{"compound": "gamma-titanium monohydride", "space_group": "P42/mmc, no. 131", "method": "DFT-PBE", "lattice constant a [Å]": 2.947, "lattice constant c [Å]": 4.595, "density [g/cm³]": 4.067, "mean distance to the nearest neighbour [Å]": 1.868}
{"compound": "trigonal Cd4Hg2SeS5", "space_group": "P3m1, no. 156", "system": "+1.5% biaxial strain in the (11-20) plane", "method": "DFT-PBEsol", "lattice constant a [Å]": 4.193, "lattice constant c [Å]": 20.68, "density [g/cm³]": 5.839, "mean distance to the nearest neighbour [Å]": 2.550, "shortest distance from Hg to its first shell of neighbours [Å]": 2.556, "longest distance from Hg to its first shell of neighbours [Å]": 2.561}
{"compound": "orthorhombic TiRuO4", "space_group": "Pmn21, no. 31", "system": "-2.25% uniaxial strain along [001]", "method": "DFT-PBEsol", "lattice constant a [Å]": 3.019, "lattice constant b [Å]": 9.199, "lattice constant c [Å]": 4.461, "density [g/cm³]": 5.709, "mean distance to the nearest neighbour [Å]": 1.942, "shortest distance from O to its first shell of neighbours [Å]": 1.908}
{"compound": "orthorhombic Li4CuNiO4", "space_group": "Aea2, no. 41", "method": "PBE+U", "lattice constant a [Å]": 4.761, "lattice constant b [Å]": 8.874, "lattice constant c [Å]": 9.428}
{"compound": "Sr3ZrHfTiO9", "space_group": "Amm2", "method": "DFT-r2SCAN", "lattice constant a [Å]": 4.065, "lattice constant b [Å]": 5.732, "lattice constant c [Å]": 17.25, "density [g/cm³]": 5.987, "mean distance to the nearest neighbour [Å]": 2.135, "shortest distance from Ti to its first shell of neighbours [Å]": 1.937}
{"compound": "tetragonal Ba2NbTiO6", "space_group": "P4/mmm, no. 123", "system": "+1% biaxial strain in the (110) plane", "method": "DFT-PBEsol", "lattice constant a [Å]": 4.045, "lattice constant c [Å]": 8.147, "density [g/cm³]": 6.372, "mean distance to the nearest neighbour [Å]": 2.182, "shortest distance from Ti to its first shell of neighbours [Å]": 2.022, "longest distance from Ti to its first shell of neighbours [Å]": 2.042}
{"compound": "orthorhombic CdSSe4", "space_group": "Pmn21, no. 31", "system": "+1.6% uniaxial strain along [100]", "method": "r²SCAN+D3(BJ)", "lattice constant a [Å]": 7.756, "lattice constant b [Å]": 7.150, "lattice constant c [Å]": 6.930, "density [g/cm³]": 3.978, "mean distance to the nearest neighbour [Å]": 2.350, "shortest distance from Se to its first shell of neighbours [Å]": 2.135}
{"compound": "cubic perovskite PbSnO3", "space_group": "Pm-3m", "method": "DFT-PBEsol", "lattice constant a [Å]": 4.079, "density [g/cm³]": 9.151, "mean distance to the nearest neighbour [Å]": 2.208, "experimental value": "PbSnO3 (phase not stated): density = 8.1 g/cm³"}
{"compound": "rhombohedral CoNiO3", "space_group": "R-3, no. 148", "method": "DFT-PBEsol", "lattice constant a [Å]": 4.782, "lattice constant c [Å]": 13.00, "density [g/cm³]": 6.409, "mean distance to the nearest neighbour [Å]": 1.872, "shortest distance from O to its first shell of neighbours [Å]": 1.863, "longest distance from O to its first shell of neighbours [Å]": 1.989}
{"compound": "α-tin monoxide", "system": "+3.6% biaxial strain in the (001) plane", "method": "PBE+D3(BJ)", "lattice constant a [Å]": 3.976, "lattice constant c [Å]": 4.617, "density [g/cm³]": 6.130, "mean distance to the nearest neighbour [Å]": 2.278, "shortest distance from Sn to its first shell of neighbours [Å]": 2.278, "longest distance from Sn to its first shell of neighbours [Å]": 2.278, "experimental value": "unstrained SnO (tetragonal PbO (B10) type, P4/nmm): a = 3.804, c = 4.826 Å; unstrained SnO (tetragonal, P4/nmm): density = 6.45 g/cm³ (298 K)"}
{"compound": "trigonal Cu2GaAl2", "space_group": "P3m1, no. 156", "system": "at 6 GPa", "method": "DFT-PBEsol", "lattice constant a [Å]": 4.034, "lattice constant c [Å]": 4.888, "density [g/cm³]": 6.047, "mean distance to the nearest neighbour [Å]": 2.409, "shortest distance from Al to its first shell of neighbours [Å]": 2.404, "longest distance from Al to its first shell of neighbours [Å]": 2.903}
{"compound": "L12 Fe3Ga", "space_group": "Pm-3m", "method": "DFT-PBEsol", "lattice constant a [Å]": 3.603, "density [g/cm³]": 8.422, "mean distance to the nearest neighbour [Å]": 2.548, "shortest distance from Ga to its first shell of neighbours [Å]": 2.548, "longest distance from Ga to its first shell of neighbours [Å]": 2.548, "experimental value": "a = 3.701 Å (diffraction)"}